Computed values

Within r2SCAN+D4, orthorhombic ordered Ba₀.₅Sr₀.₅O₂ (Cmmm) (-1% biaxial strain in the (100) plane) is found to have a static dielectric constant ε0 of 18.0.
Within DFT (LDA), tetragonal ordered Hf₀.₅Zr₀.₅O₂ (P-4m2) (1 + 1 superlattice) is found to have a static dielectric constant ε0 of 42.4. In the lab, Hf0.5Zr0.5O2 (orthorhombic Pca2_1 (ferroelectric), Pca21) shows a static permittivity of 32 (film, 10 nm, 300 K, capacitance-electric field measurement).